Simulation summary

formula  space group  system  lab value  method  remark  result
ordered Ta<sub>0.5</sub>Nb<sub>0.5</sub>N  Pmm2, #25  P atom occupying a N lattice site (P<sub>N</sub>) (next to 2 Nb and 4 Ta), 1/16 substitution  -  DFT (LDA)  -  cell length a 2.878 Å; b 2.947 Å; unit cell dimension c 5.105 Å; average bond length at the dopant site (6 nearest neighbors) 2.333 Å; relative change in volume per atom 3.037 %
LuAlO<sub>3</sub> (LuAP)  R3c, #161  -  LuAlO3 (perovskite, Pnma): density 8.34 g/cm³ (single crystal)  DFT (PBE)  -  cell length a 5.235 Å; unit cell dimension c 13.04 Å; mass density 8.049 g/cm^3; average nearest-neighbour interatomic distance 1.949 Å; shortest nearest-neighbor distance 1.890 Å
diamond cubic tin  -  -  a = 6.49 Å (grey, 293 K)  DFT (r2SCAN)  -  cell length a 6.566 Å
KCrP<sub>2</sub>S<sub>7</sub>  C2, #5  As atom occupying a S lattice site (As<sub>S</sub>) (site 4 of 4), 4.76% As doping  -  DFT (PBE)  -  cell length a 8.673 Å; b 9.783 Å; unit cell dimension c 6.622 Å; average distance from the dopant site to its nearest neighbor 2.286 Å; relative change in volume per atom 0.619 %
ScCd3  P63/mmc  -  a = 6.33 Å (Ni3Sn type)  DFT (r2SCAN)  -  cell length a 6.351 Å; unit cell dimension c 4.843 Å
TeSe  C2, #5  -  -  DFT (PBEsol)  -  cell length a 13.28 Å; b 4.159 Å; unit cell dimension c 7.236 Å; mass density 6.139 g/cm^3; average nearest-neighbour interatomic distance 2.669 Å; lattice angle β of the conventional cell 123.0 degrees
In2YAlN4  Pm  Pb substituting for Y, 1 in 4  -  DFT (PBEsol)  -  cell length a 5.490 Å; b 3.453 Å; unit cell dimension c 6.161 Å; average bond length at the dopant site (4 nearest neighbors) 2.310 Å; relative change in volume per atom 0.533 %
hcp magnesium  P6<sub>3</sub>/mmc, #194  Li at a substitutional site (Li<sub>Mg</sub>), 1/36 substitution  -  DFT (PBEsol)  doubtful: the k-mesh, or the interpolation on it, may be too coarse  cell length a 3.181 Å; unit cell dimension c 5.111 Å
magnesium zinc tin oxide (MgZnSn<sub>4</sub>O<sub>10</sub>)  Amm2, #38  N atom occupying an O lattice site (N<sub>O</sub>) (next to 3 Sn and 1 Zn), 5% N doping  -  DFT (r2SCAN)  -  cell length a 10.28 Å; b 3.962 Å; unit cell dimension c 10.34 Å; average bond length at the dopant site (4 nearest neighbors) 2.224 Å; relative change in volume per atom 0.649 %
HCaOCl  P6<sub>3</sub>mc, #186  P atom occupying an O lattice site (P<sub>O</sub>), 25% P doping  -  DFT (r2SCAN)  -  cell length a 3.862 Å; unit cell dimension c 10.99 Å; average distance from the dopant site to its nearest neighbor 1.406 Å; relative change in volume per atom 11.59 %
LaNiC<sub>2</sub> (lanthanum nickel carbide)  Amm2, #38  -  a = 3.956, b = 4.563, c = 6.204 Å (on the paper's own axes)  DFT (PBE)  -  cell length a 3.991 Å; b 4.572 Å; unit cell dimension c 6.142 Å; mass density 6.568 g/cm^3; average nearest-neighbour interatomic distance 1.878 Å; shortest nearest-neighbor distance 1.363 Å
SiTiN<sub>2</sub>  R-3m, #166  Mo atom occupying a Ti lattice site (Mo<sub>Ti</sub>), 1/7 substitution  -  DFT (PBE)  -  cell length a 2.777 Å; unit cell dimension c 15.67 Å; average bond length at the dopant site (6 nearest neighbors) 2.247 Å; relative change in volume per atom 0.552 %